## WSTe (space group R3m, rhombohedral), sheet, 4 layers
vdW-DF results
remark: doubtful
work function Φ: 3.06 eV

## zincblende CuCl (space group F-43m, cubic), Se substitutional on Cl (Se<sub>Cl</sub>), 1 in 16
r2SCAN meta-GGA results
theoretical largest gap near E<sub>F</sub>: 1.024 eV
theoretical gap between the highest occupied and lowest unoccupied levels: 0.000 eV
lab value: undoped CuCl (γ, F-43m): band gap 3.39 eV

## rhombohedral graphite (C), substitutional O impurity (O<sub>C</sub>), 1 in 32
PBE0@PBE results
theoretical gap between the highest occupied and lowest unoccupied levels: 1.395 eV

## Fe<sub>3</sub>CoB<sub>2</sub> (space group Fmm2, orthorhombic), under +1.6% of biaxial strain in the (010) plane ({110} on the underlying tetragonal axes)
DFT-LDA results
near-Fermi-level density of states (DOS, window half-width ≈ 0.4 eV): 0.895 states/eV per atom
spin polarisation near the Fermi level: -10.46 %
largest single-site spin moment (m<sub>max</sub>): 1.600 μ_B

## BaZrO3 (space group I4/mcm)
r2SCAN meta-GGA results
lattice constant a: 5.946 Å
lattice parameter c: 8.417 Å

## Hf<sub>2</sub>ZrN<sub>4</sub> (space group Fd-3m, cubic)
DFT (PBEsol) results
m<sub>e</sub>*: 0.25 m_e

## MgCdHgS<sub>3</sub> (space group P3m1, trigonal), neutral interstitial H (H<sub>i</sub>), 24-atom cell
revTPSS results
theoretical largest gap near E<sub>F</sub>: 0.847 eV
theoretical gap between the highest occupied and lowest unoccupied levels: 0.000 eV

## ordered Ta<sub>0.5</sub>Nb<sub>0.5</sub>N (space group P-6m2, hexagonal), (11-20) slab, 5.9 Å film
DFT (PBE) results
work function Φ: 4.20 eV

## ordered Cd<sub>0.25</sub>Mg<sub>0.75</sub>O (space group Amm2, orthorhombic)
RPBE+D3 results
remark: doubtful: it includes the strain energy of another functional's geometry
ΔH<sub>f</sub>: -2.11 eV per atom

## MgZn7O8 (space group P3m1), N substituting for O (site 8 of 8), 12.5% N
HSE06 hybrid DFT results
remark: doubtful
total spin moment per cell: 0.353 μ_B
largest single-site spin moment (m<sub>max</sub>): 0.219 μ_B

## In2Ga2AsSc3N8 (space group Pm)
SevenNet-l3i5 (machine-learned potential) results
remark: doubtful: it relaxed to a cell whose proportions differ from the given one's by over 8%
volume: 14.1 A^3/atom

## Sr<sub>2</sub>HfSnO<sub>6</sub> (space group Pmna, orthorhombic)
DFT (PBE) results
hole effective mass (harmonic mean over directions): 2.071 m_e

## Mg3ZnTe4 (space group P-43m), Ag substituting for Mg, 1 in 12
AM05 results
remark: doubtful
total spin moment per cell: 0.249 μ_B
largest single-site spin moment (m<sub>max</sub>): 0.025 μ_B

## ilmenite MgSnO<sub>3</sub>, (0001) slab, 4.7 Å film
DFT (PBEsol) results
surface energy: 0.95 J/m^2

## Ti<sub>3</sub>TaNbRu<sub>5</sub> (space group Pm, monoclinic)
AM05+SOC results
near-Fermi-level density of states (DOS, window half-width ≈ 0.4 eV): 0.898 states/eV per atom

## B31 NiSi, (100) slab, 12.7 Å film
DFT-LDA results
remark: doubtful: it includes the strain energy of another functional's geometry
surface energy: 2.66 J/m^2

## Si5C3Ge2 (space group C2), (100) surface, 11.4 Å film
DFT-LDA results
remark: doubtful: the cells may differ in a second way, such as a distortion that only some of them made, so their differences needn't come from the stated change
valence band maximum below the vacuum level: 4.68 eV

## rutile GeO<sub>2</sub>, neutral Ge vacancy (V<sub>Ge</sub>), 24-atom cell, Ge-rich
WC results
remark: doubtful: it includes the strain energy of another functional's geometry
E<sub>form</sub>: 11.03 eV

## AcOCl (space group P4/nmm, tetragonal)
r2SCAN meta-GGA results
mean electronic dielectric constant ε<sub>∞</sub>: 3.770
orientationally averaged refractive index in the long-wavelength limit: 1.942
n<sub>e</sub> − n<sub>o</sub>: -0.036

## beta-SiC
DFT (PBE) results
volume: 10.5 A^3/atom
lab value: volume 10.35 Å³/atom (diffraction)

## ordered Al<sub>0.25</sub>In<sub>0.75</sub>P<sub>0.5</sub>As<sub>0.5</sub> (space group Fmm2, orthorhombic)
SevenNet-l3i5 (machine-learned potential) results
ΔH<sub>f</sub>: -0.33 eV per atom

## MgZnGeO<sub>4</sub> (space group Imma, orthorhombic)
SevenNet-l3i5 (machine-learned potential) results
ΔH<sub>f</sub>: -1.91 eV per atom

## ordered YSc<sub>0.5</sub>In<sub>0.5</sub>N<sub>2</sub> (space group R-3m, rhombohedral), (11-20) slab, 5.0 Å film
DFT (PBEsol) results
mean nearest-neighbour distance: 2.168 Å
film thickness (nucleus to nucleus): 3.383 Å
shortest interatomic distance: 2.087 Å

## TaSnS<sub>2</sub>Se<sub>2</sub> (space group Pm, monoclinic), sheet, 2 layers
r2SCAN+D3(BJ)-ATM+SOC results
work function Φ: 5.50 eV